First-principles data

Crystal, Symmetry, Case, Theory, Remark, Volume per atom [Å3/atom], expt.
Ta4Ti5, I4/mmm, -, HSE, -, 17.7, -
Au3Ag4Cu2Sn3, P3m1, -, r2SCAN+D3(BJ), -, 18.2, -
CsNa2TaSe3O, Cm, under 2 GPa, r²SCAN, -, 26.4, -
MnCo8Pt2Pd, Amm2, -, r²SCAN, -, 12.4, -
In5BN5P, Cm, -, r²SCAN, -, 15.4, -
Ne (neon), Im-3m, under 2 GPa, r2SCAN+D3(BJ), doubtful: two programs disagree under rVV10, 14.1, -
CsAlSe2, C2/c, -, GGA-PBEsol, -, 33.2, -
YRu3Si2, P6/mmm, -, GGA-PBEsol, -, 15.7, -
MgZrCoIn, P4/nmm, -, PET-OMat-S (machine-learned potential), -, 18.6, -
Ga4NPAs2, P-4m2, -, GGA-PBEsol, -, 18.8, -
PtZr3S6Se2, R-3m, under uniaxial strain of -0.8% in the [0001] direction, r²SCAN, -, 23.3, -
Ni2GaS4, Fd-3m, -, LDA, -, 15.6, -
orthorhombic Ag3Sn, -, -, MACE-MPA-0 (machine-learned potential), -, 19.5, volume 18.49 Å³/atom (diffraction)
Pt2PdMn3, P3m1, -, GGA-PBEsol, not the ground state, 13.8, -
BaCdZnBi2, Cmc21, -, GGA-PBEsol, -, 30.7, -
BaSrPd2Rh4In8, P2/m, -, PET-OMat-S (machine-learned potential), -, 22.9, -
USSe, Pnma, +1.5% uniaxial strain along [100], GGA-PBEsol, -, 20.5, -
SrAl2HfO6, P-6m2, -, GGA-PBEsol, -, 13.0, -
B3Al3As2Sb4, P3m1, -, r²SCAN, -, 22.1, -
L12 TiAl3, Pm-3m, -, r²SCAN, -, 15.5, -
LuSiO, R-3m, -, r²SCAN, -, 16.2, -
Cs2Ca2H2Cl3F, C2/m, -, r²SCAN, -, 25.7, -
RhIn3, P42/mnm, -, GGA-PBEsol, -, 21.6, -
Ag7Mg, Fmmm, -, LDA, -, 16.1, -
V5Ge, Cmmm, +0.75% (100) biaxial strain, GGA-PBEsol, -, 13.2, -
SrMgCu4Sn2, R-3m, -, r²SCAN, -, 19.1, -
SnPtS3Te, P3m1, under uniaxial strain of +1.6% in the [11-20] direction, LDA, -, 21.3, -
InHOSe, P21/m, -, SevenNet-0 (machine-learned potential), -, 17.7, -
tetragonal palladium difluoride, -, initial symmetry Pnnm, r²SCAN, -, 13.5, volume 13.64 Å³/atom (diffraction)
Ag12Zn3Sn, P4/mmm, -, GGA-PBEsol, -, 16.4, -
Sr3ScPt4, P4/mmm, -, GGA-PBEsol, -, 21.9, -
HfZrSe10, Amm2, -, rVV10, -, 27.0, -